ordered Ga<sub>0.25</sub>Al<sub>0.75</sub>N in P-43m, (001)-plane biaxial strain: -1.6%
functional: PBEsol
electron effective mass: 0.42 m_e

ordered ZrCoAs<sub>0.5</sub>Sb<sub>0.5</sub> in R3m
functional: PET-OMat-S (machine-learned potential)
remark: without LO-TO splitting
highest zone-center phonon: 254 cm-1

SbAl<sub>3</sub>P<sub>3</sub>As in Pmm2
functional: LDA
remark: doubtful: it includes the strain energy of another functional's geometry
formation energy: -0.2 eV/atom

AlB<sub>7</sub>N<sub>8</sub> in Cm
functional: PBE+D3(BJ)
volume: 10 Å³/atom

ordered CuIn<sub>0.5</sub>Ga<sub>0.5</sub>O<sub>2</sub> in P-3m1, +4.5% shear deformation between [11-20] and [1-100]
functional: PBEsol
mean distance to the nearest neighbour: 1.893 Å
shortest distance from O to its first shell of neighbours: 1.832 Å
longest distance from O to its first shell of neighbours: 2.091 Å

Ge2ZrSnO6 in P4/mmm
functional: PBE
electron effective mass: 0.31 m_e

TaAl<sub>5</sub> in P-3m1
functional: PET-MAD-S 1.6 (machine-learned potential)
volume: 16 Å³/atom

K2TaNbSe6 in P4/mmm
functional: WC
density of states within about 0.2 eV of the Fermi level: 0.443 states/eV per atom

Ag2Se in I4/mmm, -0.5% biaxial strain in the (001) plane
functional: PBE
lowest optical phonon at the zone centre (negative if imaginary): 40.99 cm⁻¹

ordered Na<sub>0.5</sub>Li<sub>0.5</sub>I<sub>3</sub>O<sub>8</sub> in P-4, (100)-plane biaxial strain: +1.6%
functional: PBE
remark: doubtful: the cells may differ in a second way, such as a distortion that only some of them made, so their differences needn't come from the stated change
density: 4.296 g/cm³
mean distance to the nearest neighbour: 1.887 Å
shortest distance from Li to its first shell of neighbours: 2.163 Å
longest distance from Li to its first shell of neighbours: 2.173 Å
strain normal to the (100) plane: -0.643 %

MgGeO<sub>3</sub> in C2/m, (001)-plane biaxial strain: -1%
functional: PBEsol
energy relative to the unstrained cell: 2.174 meV/atom
mean in-plane stress, positive in tension: -2.859 GPa

SnSi11 in Cm, at 6 GPa
functional: HSE06
remark: doubtful: the step to a band edge, which was taken from another method's bands, may not hold here
theoretical band gap: 0.5 eV

Sr2CrReO6 in Fm-3m
functional: SevenNet-0 (machine-learned potential)
volume: 12 Å³/atom

2H-NbSe2 in P63/mmc
functional: r2SCAN+D3(BJ)
elastic constant C33: 48.75 GPa
elastic constant C44: 7.30 GPa
Poisson's ratio (Hill average): 0.287
experimental value: C33 = 52 GPa, C44 = 19 GPa

K<sub>2</sub>MgHfO<sub>4</sub> in C2/m, uniaxial [001] strain of -1%
functional: PBEsol
remark: doubtful
hole mass (harmonic mean over directions): 1.964 m_e

hexagonal MoP
functional: PBE
formation energy: -0.7 eV/atom